DFT results

According to PBEsol, Sc3RuGa2Al3 (P-62m, no. 189) has a formation energy per atom of -0.7 eV atom⁻¹.

According to AK13, Rb2AuAs (Cmcm, no. 63) has a mean clamped-ion dielectric constant of 4.909 and a mean long-wavelength refractive index of 2.216.

According to SevenNet-l3i5 (machine-learned potential), V4C2PS (P-6m2, no. 187) has a bulk modulus of 173 GPa.

At the r2SCAN level, SnGe (C2/m, no. 12) (under 4 GPa) shows a longest Ge–X distance (X = first-shell neighbor) of 2.605 angstrom and a ΔV/V of -6.172 %.

Measurements on BeTe (F-43m) find a highest zone-centre phonon of 461 cm⁻¹ (film, Raman scattering). At the PBEsol level, beryllium telluride (P42/mnm, no. 136) (under 1 GPa) (remark: without LO-TO splitting) shows a highest-frequency Γ mode without LO–TO splitting of 521 cm⁻¹.

According to r2SCAN, Mo4CoSi (I422, no. 97) has a formation energy per atom of -0.1 eV atom⁻¹.

At the r2SCAN level, NaO (P63/mmc) (at 4.5 GPa) shows a ΔV/V of -7.322 %.

At the SOGGA level, BaFe2C2 (I4/mmm, no. 139) (biaxial ε∥ = -3%, (001) plane) (remark: without LO-TO splitting) shows a highest-frequency Γ mode without LO–TO splitting of 660 cm⁻¹.

Experimentally, GeTe (rhombohedral, R3m) has a thermal conductivity of 3.37 W/(m K) (polycrystal, 7.8e+20 carriers per cm³, 298 K, lattice part). Experimentally, unstrained GeTe (R3m) has a thermal conductivity of 1.75 W/(m K) (polycrystal, 295 K, less the electrons' part, laser flash). According to PET-OMAD-S (machine-learned potential), rhombohedral germanium monotelluride (biaxial ε∥ = -2.4%, (10-10) plane) (remark: doubtful: a label or description may not fit the structure that was computed) has a κL (⊥ c, 300 K) of 6.111 W m-1 K-1 and a lattice thermal conductivity κL along c at 300 K of 7.116 W m-1 K-1.

According to r2SCAN, Ti4AlBi (C2/m, no. 12) has a mean atomic volume of 18 Å³/atom.

At the r2SCAN level, AcSBr (P4/nmm, no. 129) (uniaxial [001] strain of +2.4%, laterally clamped) (remark: without LO-TO splitting) shows a highest-frequency Γ mode without LO–TO splitting of 247 cm⁻¹.

According to r2SCAN, Rb2As2Cl3F5 (P1, no. 1) has a static dielectric constant of 7.

At the CAM-B3LYP level, CdHgZn5O7 (R3m, no. 160) shows a theoretical band gap Eg of 3.9 eV.

At the r2SCAN+D3(BJ)-ATM level, CaBi2SnO6 (R3, no. 146) shows a mean clamped-ion dielectric constant of 5.036, a mean long-wavelength refractive index of 2.244 and a refractive index difference ne − no of -0.060.

According to PET-MAD-S 1.6 (machine-learned potential), K6PbGeSe6 (Cm, no. 8) has a formation energy per atom of -1.1 eV atom⁻¹.

According to Stillinger-Weber (force field), Cd2Zn2S3Se (Cmm2) (remark: without LO-TO splitting) has a highest-frequency Γ mode without LO–TO splitting of 436 cm⁻¹.